Simulation summary

Task: estimate the DFT-PBEsol result for Mo1 P1 in P-6m2.
Answer: N(E) within ~0.2 eV of E_F 0.384 states/eV per atom, mean magnitude of the group velocity on the Fermi surface 6.292 10⁵ m/s, directionally averaged bare plasma frequency 5.554 eV, free-carrier plasma energy in the ab plane 5.255 eV, intraband plasma frequency ω_p (E ∥ c) 6.108 eV and mean ρ_0 × λ over crystal directions 11.05 10⁻¹⁶ Ω m²

Q: What does DFT-PBEsol give for Mo2 Ta1 W1 in Fm-3m?
A: The unit-cell parameter a is 6.334 Å, the density ρ is 14.55 g/cc and the average distance from each atom to its closest neighbor is 2.743 Å.

Q: What does SevenNet-l3i5 (machine-learned potential) give for Ag1 Cu1 Sn3 in P3m1?
A: The incompressibility is 56 GPa.

Task: estimate the DFT-PBEsol result for Ca1 Ni2 P2 in I4/mmm.
Answer: c-axis resistivity–mean free path product 9.865 10⁻¹⁶ Ω m²

Task: estimate the DFT-r2SCAN result for rock-salt ZrN in Fm-3m (-1.5% biaxial strain in the (001) plane).
Answer: N(E) within ~0.2 eV of E_F 0.315 states/eV per atom, mean magnitude of the group velocity on the Fermi surface 10.57 10⁵ m/s, directionally averaged bare plasma frequency 9.103 eV, free-carrier plasma energy in the ab plane 9.176 eV, intraband plasma frequency ω_p (E ∥ c) 8.955 eV and mean ρ_0 × λ over crystal directions 6.539 10⁻¹⁶ Ω m²
Experimentally, ZrN (Fm-3m) has a plasma energy of 7.35 eV (film, 295 K, Drude-Lorentz fit to published optical spectra), a plasma energy of 7.66 eV (film, 295 K, Drude-Lorentz fit to published optical spectra) and a plasma energy of 8.08 eV (film, Drude-Lorentz fit to a published dielectric function).

Q: What does DFT-PBEsol give for cubic Laves phase CaNi2?
A: The N(E) within ~0.2 eV of E_F is 0.898 states/eV per atom, the directionally averaged bare plasma frequency is 3.218 eV and the mean ρ_0 × λ over crystal directions is 11.75 10⁻¹⁶ Ω m².

Q: What does PET-OMAD-S (machine-learned potential) give for rock salt CaSe?
A: The Voigt–Reuss–Hill shear modulus is 32.33 GPa, the Hill Young's modulus E_H is 79.14 GPa, the elastic constant C11 is 111.3 GPa, the elastic constant C12 is 16.01 GPa, the elastic constant C44 is 24.83 GPa and the ν_H is 0.224.

Q: What does DFT-r2SCAN give for VWCO in R3m (remark: doubtful)?
A: The c-axis resistivity–mean free path product is 98.53 10⁻¹⁶ Ω m².